Simulation summary

HSE06 hybrid DFT run on beta-GaSe [P63/mmc] finished: calculated minimum direct band gap = 2.22 eV, density = 4.51 g/cc, energy relative to competing phases = -97 meV/atom [observed: smallest direct gap = 1.97 eV (powder, diffuse reflectance), density = 5.03 g/cm³ (hexagonal)]
r2SCAN meta-GGA run on barium zinc silicide (BaZn2Si2) [I4/mmm] finished: ρ_ph(300 K) along the best-conducting direction (r2SCAN) = 20.50 μΩ·cm, maximum-to-minimum directional resistivity ratio from the r²SCAN functional = 1.59, electrical resistivity due to phonon scattering at 77 K, calculated with Ziman's formula and the r2SCAN functional = 3.37 μΩ·cm, r2SCAN phonon-limited TCR at room temperature = 0.372 % per K, r2SCAN Drude scattering time τ at room temperature = 13.8 fs, r2SCAN plasma frequency = 3.90 eV
DFT (PBEsol) run on sodium calcium phosphide (NaCaP) [Pmc2_1] finished: ΔH_f = -0.8 eV atom⁻¹
r2SCAN meta-GGA run on Cd3Si8C8 [P3m1] finished: density = 4.75 g/cc, energy relative to competing phases = 23 meV/atom, crystal binding energy relative to isolated atoms = 5.57 eV atom⁻¹, density of states at the Fermi level = 0.05 per eV per atom
r2SCAN+rVV10 run on LiBe2F5 [C2] finished: static ε_r = 4
DFT (PBEsol) run on lithium boride (Li3B2) [I4_1/amd] finished: volume = 12 A^3/atom
DFT (PBE) run on cesium bismuth titanium oxide (CsBiTi2O6) [P4/mmm] finished: calculated energy band gap = 2.2 eV
r2SCAN meta-GGA run on Y3Si2C2 [Cmmm] finished: density = 4.39 g/cc, crystal binding energy relative to isolated atoms = 5.90 eV atom⁻¹, density of states at the Fermi level = 0.504 per eV per atom